Computed values

Crystal  Symmetry  Case  measured  Functional  Remark  Result
calcite-type FeBO3  #167  uniaxial strain ∥ [0001]: +1.6%  -  DFT-r2SCAN  not the ground state  ⟨ε_⊥⟩ -0.347 %
CoAg intermetallic  #187  -  -  DFT-PBEsol  -  net spin moment 0.86 μB per atom
Fe5Co4Pt2Ni3 intermetallic  #99  uniaxial strain ∥ [001]: +3%  -  SevenNet-l3i5 (machine-learned potential)  doubtful: it relaxed to a cell whose proportions differ from the given one's by over 8%  strain energy per atom 2.965 meV per atom; tension-positive uniaxial stress 1.361 GPa
Pt2AgIn intermetallic  #123  -  -  MACE-MPA-0 (machine-learned potential)  -  B_0 147 GPa
LiLaSb2O7  #119  -3% (001) biaxial strain  -  DFT (LDA)  doubtful  hole eff. mass (directional harmonic avg.) 1.271 m_0
ordered Ga0.25Al0.75As  #38  -  -  DFT-PBEsol  -  lattice parameter a 4.019 Å; length of lattice vector b 8.032 Å; c 11.34 Å; calculated density 4.085 g/cm3; mean distance to the closest neighbouring atom 2.458 Å
potassium sodium gallium arsenide (K2NaGaAs2)  #72  ε_biax = -3% in the (001) plane, all other strains zero  -  DFT-PBEsol  without LO-TO splitting  ω_max(Γ) 236 1/cm
Cs2PbGeI6  P4/mmm  at 1.5 GPa  -  AM05  -  average electron effective mass 0.13 m_0
europium silver arsenide (Eu2Ag8As)  #38  -  -  PBE+U  -  largest on-site spin moment 6.740 μB
C5Si  #156  -0.75% (0001) biaxial strain  -  non-SCC DFTB+LJ (tight binding)  -  average electron effective mass 0.57 m_0
TaV2N3  Cm  -  -  DFT-PBEsol  -  N(E) within ~0.2 eV of E_F 0.132 states/eV per atom
ordered PdGe0.25Si0.75  #4  -  -  optB88-vdW  -  N(E) within ~0.4 eV of E_F 0.310 states/eV per atom
lithium cerium oxide (Li8CeO6)  #148  -  -  DFT-PBE  -  average volume per atom 10.1 Å3/atom
In2NP  #160  -  -  DFT-PBE  -  calculated density 5.441 g/cm3; mean distance to the closest neighbouring atom 2.315 Å; lattice parameter a 3.880 Å; c 38.56 Å; average first-shell bond length around the In site 2.374 Å
BaSnN2C2S2Cl2  #6  -  -  SevenNet-l3i5 (machine-learned potential)  -  average volume per atom 23.7 Å3/atom
CdMg3S4  Amm2  -  -  HSE06@PBE  -  theoretical band gap 3.58 eV
Cu2Ag3Sn intermetallic  #38  pressure: 1.5 GPa  -  DFT (LDA)  -  theoretical band gap 0.00 eV
tantalum aluminum nitride (TaAlN)  #129  -  -  DFT-PBEsol  without LO-TO splitting  ω_max(Γ) 637 1/cm
Sb2S3  #166  +1.2% (0001) biaxial strain  unstrained Sb2S3 (Pnma): band gap 1.62 eV  DFT-HSE06  -  theoretical band gap 0.53 eV
AlCu intermetallic  #221  -  -  DFT-PBEsol  -  N(E) within ~0.2 eV of E_F 0.319 states/eV per atom; average electron speed at the Fermi level 8.907 10⁵ m/s
niobium titanium molybdenum nitride (NbTi2Mo3N6)  #156  pressure: 5 GPa  -  DFT (LDA)  -  N(E) within ~0.4 eV of E_F 0.524 states/eV per atom
zirconium oxide (Zr3O)  #182  +1% (10-10) biaxial strain  unstrained Zr3O (R-3c): volume 17.83 Å³/atom (diffraction)  MACE-MPA-0 (machine-learned potential)  -  average volume per atom 18.5 Å3/atom
zincblende Si0.5Ge0.5  #216  +2% axial strain along [111] at fixed cross-section  Si0.5Ge0.5 (diamond-type random alloy, Fd-3m): highest zone-centre phonon 490 cm⁻¹ (film, 300 K, Raman scattering)  DFT-PBEsol  without LO-TO splitting  ω_max(Γ) 404 1/cm
YAl3N4  Pm  -  -  HSE06@PBE  -  theoretical band gap 3.48 eV
strontium tantalum oxide (Sr2Ta2O7)  #227  cell parameters taken from Ca2Ta2O7  -  DFT-PBE  without LO-TO splitting  ω_max(Γ) 890 1/cm
magnesium zinc oxide (MgZn5O6)  #8  +2.4% (001) biaxial strain  -  rigid-ion Morse (force field)  -  average volume per atom 11.8 Å3/atom
niobium titanium molybdenum nitride (NbTi2MoN4)  #123  pressure: 8 GPa  -  DFT-PBEsol  -  theoretical band gap 0.00 eV
ordered GeS0.25Se0.25Te0.5  #12  pressure: 3 GPa  -  DFT (LDA)  -  maximum first-shell bond length around selenium 2.737 Å; relative volume change -4.142 %
PBr3  #173  -  -  SevenNet-l3i5+D3(BJ) (machine-learned potential)  -  Voigt–Reuss–Hill shear modulus 4.01 GPa; Young's modulus (Voigt–Reuss–Hill average) 10.26 GPa; c11 13.20 GPa; c12 4.39 GPa; c13 5.99 GPa; c33 10.47 GPa
Au  -  uniaxial strain ∥ [001]: -0.8%  unstrained Au (Fm-3m): volume 16.88 Å³/atom (293 K, diffraction)  DFT-PBEsol  -  average volume per atom 17.0 Å3/atom
lanthanum bismuth aluminum oxide (LaBiAl2O6)  #123  -  -  HSE06@PBE  -  theoretical E_g (direct) 4.790 eV
cobalt palladium silicide (Co3PdSi4)  #146  ε_biax = +2% in the (10-10) plane, all other strains zero  -  DFT-PBE  -  N(E) within ~0.2 eV of E_F 0.441 states/eV per atom